Simulation summary

ScInSe2 [P63/mmc], (0001) plane strained biaxially by -1% by GW (G0W0@HSE06) -> calculated minimum direct band gap 2.322 eV
chalcopyrite AgAlSe2 by B1WC -> calculated minimum direct band gap 2.220 eV [experiment: band gap = 2.55 eV (chalcopyrite)]
HfAs2O6F2 [P-3m1], lattice parameters set to HfP2O6F2 values by RS-DDH -> calculated minimum direct band gap 7.962 eV
BaAlGaB2O7 [R3], +2.4% [11-20] uniaxial strain by r2SCAN+D4 -> calculated minimum direct band gap 4.972 eV
CaSnO3 [R-3], -2% [11-20] uniaxial strain by r2SCAN meta-GGA -> calculated minimum direct band gap 4.105 eV
K5H4I [Immm] by HSE06 hybrid DFT -> calculated minimum direct band gap 4.453 eV
RbKNaAs [P63mc], on the lattice of RbKNaSb by r2SCAN0 -> calculated minimum direct band gap 1.196 eV
TeO2 [C2], +3% (100) biaxial strain, out-of-plane dimension fixed by HSE06 hybrid DFT -> calculated minimum direct band gap 4.410 eV [experiment: unstrained TeO2 (alpha-TeO2 (paratellurite), P41212): smallest direct gap = 3.79 eV (powder, diffuse reflectance spectroscopy)]